Simulation summary

When cubic Mg8Sn3Ge (Pm-3m) is calculated with HSE06 (remark: doubtful: it includes the strain energy of another functional's geometry), the energy of mixing from Mg2Ge and Mg2Sn in the Fm-3m structure is 12.75 meV/atom.
We ran r²SCAN on rhombohedral LaGaO3 (remark: without LO-TO splitting) and found that its top optical phonon is 719 cm⁻¹.
When ScSnSbTe4 (R3m) is calculated with optB88-vdW, the hole mass (harmonic mean over directions) is 0.315 m_e.
We ran TM on tetragonal Sr4SbTe2Cl (I4/mmm) and found that its hole mass (harmonic mean over directions) is 0.441 m_e.
We ran r²SCAN on trigonal BaMgAsH (P3m1) (same cell size and shape as BaMgSbH) and found that its mean distance to the nearest neighbour is 2.357 Å and its mean distance from the As site to its 3 nearest neighbours is 2.785 Å.
We ran optB86b-vdW on SnS (Pnma) (-1.2% uniaxial strain along [001]) and found that its volume is 24.2 Å³ per atom. Measurements on unstrained SnS (Pnma) find a volume of 24.54 Å³/atom (diffraction).
When monoclinic Cs3K3Br2ClI3 (Cm) is calculated with r²SCAN, the computed band gap is 4.38 eV.
When LaSc3S4 (Pm-3m) (+1.5% biaxial strain in the (001) plane) is calculated with PBEsol, the volume is 19.9 Å³ per atom.
When tetragonal TiAu4 (I4/m) ((110) in-plane biaxial strain of +2.4%) is calculated with HSE06 (remark: without LO-TO splitting), the top optical phonon is 201 cm⁻¹.
When tetragonal Be2SSe (P-4m2) is calculated with HSE12s, the volume is 15.5 Å³ per atom.
We ran r²SCAN+rVV10 on tetragonal Nb5Co (P4/mmm) and found that its volume is 16.6 Å³ per atom.
When monoclinic MgCd2ZnSe4 (Pm) is calculated with r²SCAN, the mean electron mass is 0.14 electron masses.
We ran r²SCAN on monoclinic Ca5B3O9F (Cm) (under 2 GPa pressure) and found that its computed band gap is 5.01 eV.
We ran PBEsol on triclinic CaMgTl2BrCl5 (P1) (under 1 GPa pressure) and found that its lattice constant a is 6.952 Å, its lattice constant b is 6.953 Å, its lattice constant c is 7.248 Å, its density is 4.690 g/cm³, its mean distance to the nearest neighbour is 2.645 Å and its shortest distance from Ca to its first shell of neighbours is 2.649 Å.
When BaScCuTe3 (Cmcm) is calculated with r²SCAN, the energy of formation is -1.37 eV per atom.
When tetragonal V2Co3 (I4/mmm) is calculated with AM05, the net moment is 0.37 μB per atom.